Computed values

Within DFT-PBEsol, Ge1 Mo1 Si3 W1 (#38) is found to have a formation energy of -0.4 eV per atom.

Within r2SCAN+rVV10, w-BN is found to have a volume of 6 Å³ per atom. When BN (F-43m) is measured, the volume is 5.91 Å³/atom (diffraction).

Within DFT-PBEsol, hexagonal LiIO3 (remark: without LO-TO splitting) is found to have a highest zone-center phonon of 777 cm⁻¹. As measured, LiIO3 (P63) has a highest zone-centre phonon of 848 cm⁻¹ (single crystal, E1 polar mode, Raman).

NiO (R-3m) (-3% uniaxial strain along [1-100], other dimensions held) was studied in DFT-PBEsol, where its mean distance to the nearest neighbour equals 2.019 Å, its shortest distance from Ni to its first shell of neighbours equals 2.019 Å and its longest distance from Ni to its first shell of neighbours equals 2.050 Å.

Within WC, Y2SnS (R-3m) is found to have a density of states within about 0.2 eV of the Fermi level of 0.619 states/eV per atom and a mean Fermi velocity of 4.298 10⁵ m/s.

Within GFN1-xTB (tight binding), Al1 In3 N1 P3 (#8) (shear strain of +2.4% between the [100] and [010] directions) is found to have a lowest optical phonon at the zone centre (negative if imaginary) of 44.41 cm⁻¹.

Within HISS, Co1 Cu1 Ru2 (#166) is found to have a computed band gap of 0.0 eV.

Heusler MnCo2Ge (-4.5% equibiaxial strain in (001), other strain components zero) was studied in DFT-PBEsol, where its magnetic moment equals 1.2 μB per atom. Experiment gives unstrained MnCo2Ge (Fm-3m) a saturation moment per atom of 1.25 μB (polycrystal, 4.2 K, magnetisation at 70 kOe).

Within LAK, S1 Se7 V2 W2 (#156) (lattice parameters set to W2Mo2SSe7 values) is found to have a density of states within about 0.4 eV of the Fermi level of 0.193 states/eV per atom, a spin polarisation near the Fermi level of -24.14 % and a largest spin moment on one atom of 1.104 μB.

S8 Sn3 Ti1 (#166) was studied in BLYP, where its computed band gap equals 0.3 eV.

Within MACE-MPA-0 (machine-learned potential), LaIrGa5 (P4/mmm) (on the lattice of LaCoGa5) is found to have a lowest optical phonon at the zone centre (negative if imaginary) of 68.39 cm⁻¹.

Within HSE12, Y1 Zr3 (#123) is found to have a lowest optical phonon at the zone centre (negative if imaginary) of 76.78 cm⁻¹.

InGa2AlAs4 (Pmm2) (+2.4% biaxial strain in the (100) plane, other dimensions held) was studied in DFT-r2SCAN (remark: without LO-TO splitting), where its highest zone-center phonon equals 356 cm⁻¹.

Al1 Ga3 S2 Se4 (#8) was studied in DFT-HSE06, where its volume equals 28 Å³ per atom.

Within DFT-PBEsol, ordered Cs0.25K0.75Cl (#65) (biaxially strained by +1.5% in the (010) plane) is found to have a computed band gap of 4.8 eV.

Within DFT-HSE06, Cd1 Hg2 S4 Zn1 (#8) is found to have a volume of 24 Å³ per atom.

Within DFT-r2SCAN, 2H-AuAlO2 (P63/mmc) is found to have a lowest optical phonon at the zone centre (negative if imaginary) of 58.99 cm⁻¹.

Within rVV10, Cl2 Pd1 S2 (#12) is found to have a volume of 21 Å³ per atom.

brannerite-type CuV2O6 (#12) was studied in DFT-PBEsol (remark: doubtful: the cells may differ in a second way, such as a distortion that only some of them made, so their differences needn't come from the stated change), where its lowest optical phonon at the zone centre (negative if imaginary) equals 89.82 cm⁻¹.

Au1 Ga1 Se2 (#122) was studied in DFT (LDA) (remark: without LO-TO splitting), where its highest zone-center phonon equals 240 cm⁻¹.

Within TASK, ordered In0.25Al0.75Sb (#156) is found to have a computed band gap of 1.6 eV.

Hf2Zr2CN3 (P4/mmm) was studied in DFT-r2SCAN, where its computed band gap equals 0.0 eV.

Within DFT-PBEsol, Ag3 Cs2 Na1 Rb2 S4 (#42) is found to have a bulk modulus of 25 GPa.

Within DFT-r2SCAN, Ba3ZnN2O (P4/mmm) is found to have a formation energy of -1.2 eV per atom.